DFT results

Calculations on Sr2MgSb2 (Cmc21) with DFT (PBEsol) (remark: doubtful) yield a low-frequency dielectric constant of 16. With r2SCAN meta-GGA, we obtain for WZnAl2 (I-4m2) (-1% biaxial strain in the (001) plane) an ε⊥ (normal to the (001) plane) of 0.470 %. As measured, HfN (Fm-3m) has a Poisson's ratio of 0.28 (sound velocity) and a Debye temperature of 421 K (B1, calorimetric, computed per mole of metal atoms, not per mole of all atoms, low-temperature specific heat). With r2SCAN meta-GGA, we obtain for rock-salt hafnium(III) nitride (Fm-3m) a VRH Poisson's ratio of 0.255, a polycrystalline P-wave velocity of 6.117 km s⁻¹, an aggregate shear-wave velocity VS of 3.510 km s⁻¹ and a θD from elastic constants of 514.6 K. In the lab, InGaZnO4 (R-3m) shows a band gap of 3.27 eV (powder, optical gap). With DFT-LDA, we obtain for indium gallium zinc oxide (R3m) a calculated E_gap of 1.2 eV. With DD-PBE0, we obtain for Li2AlGaI8 (C2) (uniaxially strained by -1.5% along [001]) a calculated E_gap of 4.9 eV. With r2SCAN meta-GGA, we obtain for KCdSbCl6 (P312) (biaxially strained by -2% in the (0001) plane) a total energy per atom referenced to zero strain of 2.572 meV/atom and an average of the two in-plane principal stresses (tension taken as positive) of -0.656 GPa. With r2SCAN meta-GGA, we obtain for CdGeSe2 (P4/mmm) (remark: without LO-TO splitting) a highest phonon wavenumber at q = 0 (without LO–TO splitting) of 154 cm-1. Calculations on L12 Mn3Ge (Pm-3m) with r²SCAN+rVV10 yield a formation energy of -0.1 eV per atom. With evGW@r²SCAN, we obtain for HfSi5C6 (R3) (-3% biaxial strain in the (0001) plane) a calculated E_gap of 2.4 eV. Calculations on β-molybdenum monoboride (biaxially strained by +1% in the (010) plane) with r2SCAN meta-GGA (remark: without LO-TO splitting) yield a highest phonon wavenumber at q = 0 (without LO–TO splitting) of 664 cm-1. With SCAN+rVV10, we obtain for ScSnSbTe4 (R3m) (uniaxially strained by -1% along [0001]) a calculated smallest direct gap of 0.426 eV. Calculations on TiNbNi2Zn2 (P-3m1) (uniaxially strained by +2% along [1-100]) with optB88-vdW yield a DOS within ~0.2 eV of EF of 0.471 states/eV per atom.